Fe2O3 (Pna21) by r2SCAN+U+rVV10 → formation enthalpy -1.68 eV per atom; vs measured: formation enthalpy = -797.9 kJ/mol (acid solution calorimetry)
rhombohedral La2CuFeO6 (R-3, #148) by HSE → formation enthalpy -2.38 eV per atom
orthorhombic PbTiGeO5 (Aem2, #39) by r²SCAN → formation enthalpy -2.17 eV per atom
K2Pb2Se3 (C2/c) by r2SCAN+rVV10 → formation enthalpy -0.93 eV per atom
ZrMn2FePt4 (I4/mmm) by r²SCAN → formation enthalpy -0.76 eV per atom
KCoCl3 (R-3c) by r2SCAN+U → formation enthalpy -1.53 eV per atom
hexagonal NiP (nickel monophosphide) (P63/mmc, #194) by GGA-PBE → formation enthalpy -0.41 eV per atom
triclinic Na3Fe2S4 (P-1, #2) by r²SCAN → formation enthalpy -1.01 eV per atom
hexagonal Ge (germanium) (P63/mcm, #193) by GGA-PBE → formation enthalpy 0.24 eV per atom
hexagonal TmRhIn (P-62m, #189) by GGA-PBE → formation enthalpy -0.74 eV per atom
MgSb2O6 (P-31m) by r²SCAN → formation enthalpy -1.88 eV per atom; vs measured: MgSb2O6 (bystromite (tetragonal), P42/mnm): formation enthalpy = -1743 kJ/mol (powder, 298.15 K, high-temperature oxide melt solution calorimetry)
monoclinic Mn3AuO6 (P2/m, #10) by r2SCAN+U → formation enthalpy -1.58 eV per atom
trigonal Cs2LiVF6 (P-3m1, #164) by r2SCAN+U → formation enthalpy -3.19 eV per atom
orthorhombic GdTe2 (gadolinium ditelluride) (Cmcm, #63) by r²SCAN → formation enthalpy -1.36 eV per atom
CsInF4 (P4/mmm) by HSE → formation enthalpy -2.77 eV per atom
rock-salt lanthanum monobismuthide by GGA-PBE → formation enthalpy -1.07 eV per atom; vs measured: formation enthalpy = -53 kcal/mol, or -1.15 eV/atom (NaCl type)
tetragonal Sr2CeO4 (distrontium cerium oxide) (I4/mmm, #139) by GGA-PBE → formation enthalpy -2.91 eV per atom
NiCoF6 (R-3) by r2SCAN+U → formation enthalpy -1.91 eV per atom
orthorhombic BaNiFeF7 (Imma, #74) by GGA-PBE → formation enthalpy -2.56 eV per atom
orthorhombic VCo5Pt2 (Pmmn, #59) by r²SCAN → formation enthalpy -0.20 eV per atom
Nd2MgMo2O10 (P21/c) by r2SCAN+rVV10 → formation enthalpy -2.77 eV per atom
Y2Fe15Ga2 (R-3m) by r²SCAN → formation enthalpy -0.02 eV per atom
tetragonal Ra5Ag2O9 (I4/mmm, #139) by r²SCAN → formation enthalpy -1.76 eV per atom
monoclinic K3MoN3 (C2/m, #12) by GGA-PBE → formation enthalpy -0.34 eV per atom